First-principles data

Calculations on the (001) surface of CoNiSi4 (C2/m) (6.4 Å film) with PBEsol yield a surface energy of 2.0 J/m2.

With PBEsol, we obtain for the (11-20) surface plane of ilmenite-type cadmium metastannate (5.5 Å film) an electron affinity (EA) of 5.3 eV.

With PBEsol, we obtain for a neutral Se interstitial in Mg3Cd3SeTe5 (P3m1) (36-atom cell) a calculated widest DOS gap near the Fermi level E_F of 1.123 eV and a calculated E_gap (HOMO-LUMO) of 1.123 eV.

Calculations on the (11-20) surface of rhombohedral CsGeBr3 (R3m) (8.0 Å film) with PBE0@PBE yield an electron affinity (EA) of 2.6 eV.

Calculations on h-BN-type magnesium oxide with PBEsol yield a volume per atom of 11 Å³ per atom. In the lab, MgO (Fm-3m) shows a volume of 9.44 Å³/atom (diffraction).

With PET-MAD-S 1.6 (machine-learned potential), we obtain for the (11-20) surface of Ga2NAs (R3m) (3.6 Å film) a surface energy of 0.2 J/m2.

Calculations on an isolated sheet of CdI2-type germanium diiodide (P-3m1) (2 layers) with PBE (remark: doubtful) yield a harmonic mean of the directional hole effective masses of 1.366 m_0.

With PBEsol, we obtain for InGaNAs (P3m1) (remark: without LO-TO splitting) a highest-frequency Γ mode without LO–TO splitting of 534 cm⁻¹.